Computed values

Calculations on tetragonal LaYCu2O2S2 in #99 with r2SCAN yield a largest shear thickness coupling k2 of 18.7 %, a largest clamped film e31f of 1.34 C/m² and a largest harvesting figure of 8.9 GPa.
Calculations on olivine-type CaMnGeO4 with r²SCAN+U and HSE06 yield a highest polar longitudinal frequency of 814 cm-1.
Calculations on monoclinic VO2F in #9 (300 K) with r2SCAN yield a median speed (heat carriers along the best direction) of 2.9 km/s and a median lifetime (heat carriers along the best direction) of 2.0 ps.
Calculations on TiFeRhGa in F-43m (at 300 K) with r2SCAN yield a lattice thermal conductivity of 20 W/(m K), an isotopically pure lattice thermal conductivity of 22 W/(m K), a lattice thermal conductivity in 100 nm grains of 14 W/(m K), a lattice thermal diffusivity of 7.1 mm²/s, an isochoric heat capacity of 2.89 MJ/(m³ K) and a heat capacity weighted anharmonic linewidth percent of frequency of 0.32.
With r²SCAN+rVV10, we obtain for monoclinic Cs2SnS3 in #12 a vibrational free energy (50 K) of 24 meV/atom, a vibrational free energy (100 K) of 16 meV/atom, a vibrational free energy (200 K) of -13 meV/atom, a vibrational free energy (298 K) of -52 meV/atom, a vibrational free energy (600 K) of -218 meV/atom and a vibrational free energy (1000 K) of -496 meV/atom.
Calculations on electrons in the conduction band of hexagonal W3Te2Se4 in #187 with r²SCAN + SOC (remark: The undoped crystal's own electrons and holes change the coefficient by 10 μV/K or more up to 10¹⁸ per cm³ at 600 K and up to 10¹⁹ at 900 K, and the second set's often at heavier doping and lower temperature too. Those values hang on the gap, and on giving electrons and holes the same relaxation time. r2SCAN usually makes a gap too narrow. HSE06 gives these bands a gap of 0.77 eV) yield a Seebeck coefficient at 600 K (doping 1e+18 per cm³) of -512 μV/K, a Seebeck coefficient at 600 K (doping 1e+19 per cm³) of -410 μV/K, a Seebeck coefficient at 600 K (doping 1e+20 per cm³) of -219 μV/K and a Seebeck coefficient at 600 K (doping 1e+21 per cm³) of -83 μV/K.
Calculations on Ca 2p3/2 core-level photoemission in orthorhombic CaVO3 in #62 with r²SCAN+U yield a binding energy from the valence band top of 347.06 eV.
With r²SCAN+rVV10, we obtain for rhombohedral ZnMnTeSe in #160 a highest phonon frequency of 238 cm-1, a highest longitudinal phonon frequency at gamma of 238 cm-1, a mean phonon frequency of 140 cm-1, a Debye temperature of the mean phonon frequency of 268 K, a widest phonon gap of 12 cm-1 and a zero point energy of 25.9 meV/atom.
With r²SCAN+rVV10 and r²SCAN, we obtain for orthorhombic ZnBeTe2 in #31 (remark: signs depend on the cell's orientation) a piezoelectric stress coefficient (e15) of 0.14 C/m², a piezoelectric stress coefficient (e24) of -0.09 C/m², a piezoelectric stress coefficient (e31) of 0.09 C/m², a piezoelectric stress coefficient (e32) of -0.13 C/m² and a piezoelectric stress coefficient (e33) of 0.00 C/m².
Calculations on huntite-type HoAl3(BO3)4 with r2SCAN (remark: signs depend on the cell's orientation) yield a piezoelectric stress coefficient (e11) of 0.94 C/m² and a piezoelectric stress coefficient (e14) of -0.34 C/m².
With HSE06 + SOC, we obtain for holes in orthorhombic AlSiP3 in #62 a Seebeck coefficient at 900 K (doping 1e+18 per cm³) of 481 μV/K, a Seebeck coefficient at 900 K (doping 1e+19 per cm³) of 424 μV/K, a Seebeck coefficient at 900 K (doping 1e+20 per cm³) of 229 μV/K and a Seebeck coefficient at 900 K (doping 1e+21 per cm³) of 55 μV/K.
With r²SCAN+rVV10, we obtain for trigonal ordered CdTe0.8Se0.2 in #156 (300 K) a lattice thermal conductivity of 2.9 W/(m K), an isotopically pure lattice thermal conductivity of 2.9 W/(m K), a lattice thermal conductivity in 100 nm grains of 1.7 W/(m K), a lattice thermal diffusivity of 2.4 mm²/s, an isochoric heat capacity of 1.21 MJ/(m³ K) and a heat capacity weighted anharmonic linewidth percent of frequency of 3.2.
Calculations on holes in monoclinic Ag3P11 in #8 with r²SCAN + SOC (remark: The undoped crystal's own electrons and holes change the coefficient by 10 μV/K or more up to 10¹⁸ per cm³ at 900 K, and the second set's often at heavier doping and lower temperature too. Those values hang on the gap, and on giving electrons and holes the same relaxation time. r2SCAN usually makes a gap too narrow. HSE06 gives these bands a gap of 1.44 eV) yield a Seebeck coefficient at 900 K (doping 1e+18 per cm³) of 484 μV/K, a Seebeck coefficient at 900 K (doping 1e+19 per cm³) of 343 μV/K, a Seebeck coefficient at 900 K (doping 1e+20 per cm³) of 170 μV/K and a Seebeck coefficient at 900 K (doping 1e+21 per cm³) of 78 μV/K.
With HSE06 + SOC, we obtain for electrons in the conduction band of triclinic Ba2BiO4 in #1 a highest power factor over relaxation time (300 K) of 14 ×10¹⁰ W/(m K² s), a highest power factor over relaxation time (600 K) of 33 ×10¹⁰ W/(m K² s) and a highest power factor over relaxation time (900 K) of 49 ×10¹⁰ W/(m K² s).
Calculations on orthorhombic K2CuNbS4 in #70 with r²SCAN+rVV10 yield an energy of formation of -1.23 eV/atom.
Calculations on electrons in the conduction band of defect chalcopyrite ZnGa2Se4 with r²SCAN + SOC yield a highest power factor over relaxation time (with a coefficient of at least 100 microvolt per K, 300 K) of 1.6 ×10¹⁰ W/(m K² s) and a highest power factor over relaxation time (with a coefficient of at least 100 microvolt per K, 600 K) of 4.5 ×10¹⁰ W/(m K² s).
With r2SCAN, we obtain for hexagonal In3PO4 in #173 a highest polar longitudinal frequency of 1011 cm-1.
Calculations on electrons in the conduction band of triclinic GaPO3S in #1 with HSE06 + SOC yield a highest power factor over relaxation time (300 K) of 2.9 ×10¹⁰ W/(m K² s), a highest power factor over relaxation time (600 K) of 7.9 ×10¹⁰ W/(m K² s) and a highest power factor over relaxation time (900 K) of 14 ×10¹⁰ W/(m K² s).
With HSE06, we obtain for electrons in the conduction band of monoclinic Nd2HgO4 in #12 a highest power factor over relaxation time (300 K) of 5.1 ×10¹⁰ W/(m K² s), a highest power factor over relaxation time (600 K) of 11 ×10¹⁰ W/(m K² s) and a highest power factor over relaxation time (900 K) of 15 ×10¹⁰ W/(m K² s).
Calculations on holes in ZnSnO3 in R-3c with r²SCAN + SOC yield a Seebeck coefficient at 600 K (doping 1e+18 per cm³) of 794 μV/K, a Seebeck coefficient at 600 K (doping 1e+19 per cm³) of 596 μV/K, a Seebeck coefficient at 600 K (doping 1e+20 per cm³) of 398 μV/K and a Seebeck coefficient at 600 K (doping 1e+21 per cm³) of 207 μV/K.
With r2SCAN, we obtain for zinc-blende CuCl in #216 a strongest Raman line of 156 cm-1, a strongest Raman line percent of area of 100, a strongest Raman line efficiency of 830 ×10⁻⁹ per cm per sr, a total Raman efficiency of 830 ×10⁻⁹ per cm per sr and a mean electronic permittivity of 4.50. In the lab, it shows an electronic permittivity of 3.7.
With r²SCAN+U, we obtain for BiNiSbO6 in P42nm (at 600 K) a lattice thermal conductivity of 6.9 W/(m K), an isotopically pure lattice thermal conductivity of 6.9 W/(m K), a lattice thermal conductivity in 100 nm grains of 4.9 W/(m K), a lattice thermal diffusivity of 2.2 mm²/s, an isochoric heat capacity of 3.22 MJ/(m³ K) and a heat capacity weighted anharmonic linewidth percent of frequency of 2.4.
With r2SCAN, we obtain for cubic YF3 in #221 an electronic permittivity of 1.89, an ionic permittivity of 4.14, a refractive index of 1.37, a birefringence of 0.000, a reflectance below the gap of 0.025 and an electronic polarisability of 4.50 Å³ per formula unit. Experiment gives YF3 (Pnma) an electronic permittivity of 2.289 (along a, 295 K, polarized infrared reflectance) and a refractive index of 1.46 (at 2500 nm).
With r2SCAN, we obtain for rhombohedral CoAl2Cr3S8 in #160 a vibrational free energy (50 K) of 49 meV/atom, a vibrational free energy (100 K) of 47 meV/atom, a vibrational free energy (200 K) of 37 meV/atom, a vibrational free energy (298 K) of 18 meV/atom, a vibrational free energy (600 K) of -82 meV/atom and a vibrational free energy (1000 K) of -271 meV/atom.